## C$_{24}$H$_{20}$Si [#114], +1% biaxial strain in the (110) plane, other dimensions held
HSE06+D3 results
calculated minimum direct band gap: 5.196 eV
elastic strain energy: -0.095 meV/atom
average in-plane stress (tensile positive): 0.224 GPa

## Li1 Nb13 O33 [#12], +1.5% shear strain between [100] and [010]
BEEF-vdW results
remark: doubtful: the cells may differ in a second way, such as a distortion that only some of them made, so their differences needn't come from the stated change
calculated minimum direct band gap: 2.427 eV

## WZ InP, +0.75% shear strain between [0001] and [1-100]
HSE06 results
calculated minimum direct band gap: 1.470 eV
hole eff. mass (directional harmonic avg.): 0.226 mₑ
elastic strain energy: 0.137 meV/atom
shear stress component: 0.223 GPa
expt.: InP (P63mc): band gap = 1.42 eV (nanostructure, 300 K, photoluminescence), hole mass = 0.25 m_e (nanostructure, in the basal plane, magneto-photoluminescence up to 29 T)

## CF5NS2 [P-1], -1% biaxial strain in the (100) plane
HSE06+D3 results
calculated minimum direct band gap: 4.821 eV